DFT results

At the r2SCAN level, Mg2PdO4 (space group Cmmm) (remark: without LO-TO splitting) shows a highest optical phonon frequency at Γ of 608 cm^-1.
According to r2SCAN, Ga2At3 (space group I4_1/amd) (-0.75% biaxial strain in the (110) plane) (remark: without LO-TO splitting) has a highest optical phonon frequency at Γ of 106 cm^-1.
At the PBEsol level, Ti2WNi (space group Fm-3m) (+0.5% uniaxial strain along [001]) (remark: without LO-TO splitting) shows a highest optical phonon frequency at Γ of 281 cm^-1.
At the PBEsol level, scheelite-type BaWO4 (space group I4_1/a) (remark: without LO-TO splitting) shows a highest optical phonon frequency at Γ of 920 cm^-1. When it is measured, the highest zone-centre phonon is 925 cm⁻¹ (spontaneous Raman).
At the SG4 level, Hg4Se3Te (space group R3m) (remark: without LO-TO splitting) shows a highest optical phonon frequency at Γ of 172 cm^-1.
At the PET-OMAD-S (machine-learned potential) level, LaHgSi (space group I4_1md) (remark: without LO-TO splitting) shows a highest optical phonon frequency at Γ of 320 cm^-1.
At the HSE06 level, In2Ga3P2As3 (space group Imm2) (-1% biaxial strain in the (001) plane) (remark: without LO-TO splitting) shows a highest optical phonon frequency at Γ of 360 cm^-1.
According to LDA, Sc2GeS (space group R-3m) (remark: without LO-TO splitting) has a highest optical phonon frequency at Γ of 322 cm^-1.